DFT results

BiSbSe2Te in P21/m, at 3 GPa; r2SCAN+D3(BJ); lattice constant a: 7.124 Å; lattice constant b: 4.108 Å; lattice constant c: 9.824 Å; density: 7.332 g/cm³; mean distance to the nearest neighbour: 2.813 Å; shortest distance from Sb to its first shell of neighbours: 2.671 Å
ordered Sn₀.₁₂₅Ge₀.₁₂₅Si₀.₇₅ in Pmm2; r²SCAN; volume: 22.0 Å³/atom
Au1 Sc4 Zn3 in P4/mmm; GGA-PBEsol; density of states within about 0.2 eV of the Fermi level: 0.731 states/eV per atom; shear modulus (Hill average): 49.64 GPa; Young's modulus (Hill average): 126.2 GPa; elastic constant C11: 175.5 GPa; elastic constant C12: 28.77 GPa; elastic constant C13: 72.06 GPa
Ge1 Pt3 Si2 Ti3 in Imm2; rev-vdW-DF2; calculated smallest direct gap: 1.090 eV
Cr1 Nb2 in I4/mcm; HISS (remark: without LO-TO splitting); top optical phonon: 228 cm-1
As2 Ba1 Hf1 O8 in C2/m; r²SCAN; density: 5.170 g/cm³; mean distance to the nearest neighbour: 1.800 Å; lattice constant a: 8.608 Å; lattice constant b: 5.567 Å; lattice constant c: 7.973 Å; β of the conventional cell: 93.61 °
Al1 B2 Ga2 P5 in R3m; GGA-PBEsol; lowest optical phonon at the zone centre (negative if imaginary): 62.43 cm⁻¹
CuBS2 in I-42d; LDA (VWN); calculated band gap: 1.63 eV; vs experiment: optical gap = 3.61 eV (at an unstated temperature, by diffuse reflectance, on a powder)
C1 Si1 in P3m1, -1.5% uniaxial strain along [11-20]; r²SCAN; calculated smallest direct gap: 3.205 eV; vs experiment: unstrained C1 Si1 (3C, F-43m): smallest direct gap = 6.0 eV (298 K)
Sc2SnSe in R-3m; PET-OMat-S (machine-learned potential); bulk modulus: 68 GPa
Ag1 Nb2 in I4/mcm; HSE (remark: doubtful: it includes the strain energy of another functional's geometry); energy of formation: 0.54 eV/atom
Cs2AgBiCl6 double perovskite in Fm-3m, -2.4% biaxial strain in the (001) plane; PBE0; calculated band gap: 3.35 eV; vs experiment: unstrained Cs2AgBiCl6 (cubic double perovskite, Fm-3m): band gap = 2.77 eV (powder, optical absorption)
Sr5TeS3Se in Cm; HSE (remark: doubtful: it includes the strain energy of another functional's geometry); energy of mixing from Sr5S4Se and Sr5Te4Se in the C2/m structure: 27.09 meV/atom
Ag1 Mg1 Te2 in Amm2; r²SCAN; phonon-limited resistivity at 300 K: 46.1 μΩ cm
Al1 Cl1 S1 in P3m1, +1.5% uniaxial strain along [1-100]; r2SCAN+D3(BJ); lowest optical phonon at the zone centre (negative if imaginary): 78.59 cm⁻¹
Al5 N2 P3 in R3m, -1.6% uniaxial strain along [11-20]; r²SCAN; lattice constant c: 44.41 Å; density: 2.654 g/cm³; mean distance to the nearest neighbour: 2.080 Å; shortest distance from N to its first shell of neighbours: 1.893 Å; longest distance from N to its first shell of neighbours: 2.143 Å; mean transverse strain: 0.394 %
In1 Pt2 W1 in P4/mmm; HSE12s+SOC; calculated band gap: 0.00 eV
Co2 Cu1 Nb1 in Fm3̄m, +1.5% biaxial strain in the (001) plane; SCAN; density of states within about 0.2 eV of the Fermi level: 0.334 states/eV per atom; mean Fermi velocity: 3.319 10⁵ m/s; energy relative to the unstrained cell: 2.839 meV/atom; mean in-plane stress, positive in tension: 2.942 GPa
Mo3 Ta4 in R3̄m, on the lattice of V4Mo3; GGA-PBEsol; density of states within about 0.2 eV of the Fermi level: 0.462 states/eV per atom
Cd1 Hg1 Se3 Te1 Zn2 in Cm; evGW@r2SCAN; calculated band gap: 1.02 eV
MoNbNi in Ima2; SCAN; density of states within about 0.2 eV of the Fermi level: 0.841 states/eV per atom
Ag2Al2STe3 in C2, at 1.5 GPa; r²SCAN; calculated band gap: 1.78 eV
Se1 Zn1 in Cmc2₁; DFT-LDA; volume: 21.8 Å³/atom; vs experiment: Se1 Zn1 (F-43m): volume = 22.55 Å³/atom (diffraction)
Sc2NbZn in P4/mmm; r²SCAN; density of states within about 0.2 eV of the Fermi level: 0.771 states/eV per atom; mean Fermi velocity: 3.314 10⁵ m/s